First-principles data

## RbPtTeO6 (space group P312)
r²SCAN results
saturation magnetic polarisation Js: 0.077 T
spin polarization at EF: -99 %

## CaMnAmTiO6 (space group Pc)
r²SCAN+U results
saturation magnetic polarisation Js: 0.20 T

## Sc3ZrCo4 (space group P4/mmm)
r²SCAN results
saturation magnetic polarisation Js: 0.15 T
spin polarization at EF: 40 %

## Sr2GdIrO6 (space group P21/c)
r²SCAN results
saturation magnetic polarisation Js: 0.42 T
spin polarization at EF: 100 %

## Na2CrVN4 (space group I-4)
r²SCAN results
saturation magnetic polarisation Js: 0.11 T
spin polarization at EF: 100 %

## V4InC2S (space group P-6m2)
r²SCAN results
saturation magnetic polarisation Js: 0.031 T
spin polarization at EF: 1 %

## KTiI3 (space group P1)
r²SCAN+U+rVV10 results
saturation magnetic polarisation Js: 0.041 T

## SrPtNpO6 (space group P-31c)
r²SCAN results
saturation magnetic polarisation Js: 0.086 T

## Rb2Ce2ScS6 (space group C2/m)
r²SCAN+rVV10 results
saturation magnetic polarisation Js: 0.036 T
spin polarization at EF: 100 %

## Ni12Al3Sn (space group P4/mmm)
r²SCAN results
saturation magnetic polarisation Js: 0.19 T
spin polarization at EF: -62 %

## Sc8MgC4 (space group C2/m)
r²SCAN results
saturation magnetic polarisation Js: 0.070 T
spin polarization at EF: 14 %

## MnPt5As (space group P4/mmm)
r²SCAN results
saturation magnetic polarisation Js: 0.50 T
spin polarization at EF: 21 %
experiment: saturation moment per atom 0.5059 μB (tetragonal MgPt5As-type, powder, 1.8 K, field-dependent magnetisation)

## Tl3Np3ZrS8 (space group R-3m)
r²SCAN+rVV10 results
saturation magnetic polarisation Js: 0.34 T

## Co3Ni2Pt4 (space group C2/m)
r²SCAN results
saturation magnetic polarisation Js: 0.92 T
spin polarization at EF: -65 %

## Sr3V5O12 (space group I4_1/acd)
r²SCAN+U results
saturation magnetic polarisation Js: 0.32 T

## EuSbF8 (space group P2_1/m)
r²SCAN results
saturation magnetic polarisation Js: 0.49 T